Compound & Space group & System & Functional & Calculated band gap [eV] & measured \\
\hline
LaV$_{2}$Si$_{2}$C & #123 & - & DFT-HSE06 & 0.0 & - \\
Co$_{2}$ZrGe$_{2}$ & #139 & +1.6% biaxial (110) strain at constant perpendicular cell length & r2SCAN+rVV10 & 0.0 & - \\
Ge$_{3}$C & #156 & -0.8% biaxial strain parallel to (10$\bar{1}$0) & DFT (LDA) & 0.0 & - \\
In$_{3}$PAsSb & #156 & - & optPBE-vdW & 0.0 & - \\
Mg3HgO4 & Cmmm & - & DFT-PBEsol & 0.6 & - \\
Ta$_{3}$Ru & #71 & - & HSEsol+SOC & 0.0 & - \\
Pt$_{2}$CuAl$_{5}$ & #6 & at the lattice parameters of Ni$_{2}$CuAl$_{5}$ & DFT-HSE06 & 0.0 & - \\
BaV2As2O11 & R-3m & - & MS0 & 0.9 & - \\
SnO & Pmn21 & - & r2SCAN+rVV10 & 1.7 & SnO (P4/nmm): band gap = 0.7 eV \\
Al4P3As & R3m & -0.5% biaxial strain in the (0001) plane & WC & 1.2 & - \\
ScTe & #194 & +1.6% biaxial strain parallel to (0001) & DFT-HSE06 & 0.0 & - \\
In7PAs6 & R3m & +1% uniaxial strain along [11-20] & DFT-HSE06 & 0.4 & - \\
Hf$_{2}$ZrTi$_{3}$N$_{6}$ & #12 & at 12 GPa & HSEsol+SOC & 0.0 & - \\
CsRbNa$_{2}$TiTe$_{4}$ & #3 & - & HISS & 2.3 & - \\
Hf$_{3}$TaAl$_{2}$ & #164 & - & DFT-HSE06 & 0.0 & - \\
Zr$_{2}$SiP$_{3}$ & #115 & - & DFT (LDA) & 0.0 & - \\